Crystal & Symmetry & System & Functional & Volume [A^3/atom] & experiment \\
\hline
Sb$_{4}$SeS & P$\bar{3}$m1 & - & optPBE-vdW & 28.9 & - \\
Zr$_{2}$I$_{4}$BrCl & Pm & at p = 1.5 GPa & r2SCAN+D3(BJ) & 33.2 & - \\
C$_{4}$H$_{10}$N$_{4}$O$_{2}$ & P$\bar{1}$ & - & r2SCAN+rVV10 & 8.0 & volume = 8.77 Å³/atom (295 K, diffraction) \\
AlTaNi2 & P4/mmm & - & r²SCAN & 12.8 & - \\
CaMg2BN3 & I4/mmm & - & vdW-DF2 & 12.8 & - \\
Cu$_{2}$SrO$_{3}$ & Cmmm & - & r²SCAN & 13.3 & - \\
Al$_{6}$Ga$_{2}$Co & P$\bar{6}$2m & - & HSE & 15.8 & - \\
Pt$_{9}$FeMo$_{2}$ & P4/mmm & - & PET-OMat-S (machine-learned potential) & 15.3 & - \\
BiAuPd$_{5}$ & P4/mmm & - & PET-MAD-S 1.6 (machine-learned potential) & 17.7 & - \\
Nb4Cr & I4/m & - & r²SCAN & 16.7 & - \\
C$_{5}$H$_{5}$I$_{3}$Zr & P2$_{1}$/m & at p = 1.5 GPa & r2SCAN+D3(BJ) & 17.4 & - \\
A15 V3Au & Pm-3n & - & r²SCAN & 14.2 & V3Au (Pm-3m): volume = 15.57 Å³/atom (diffraction) \\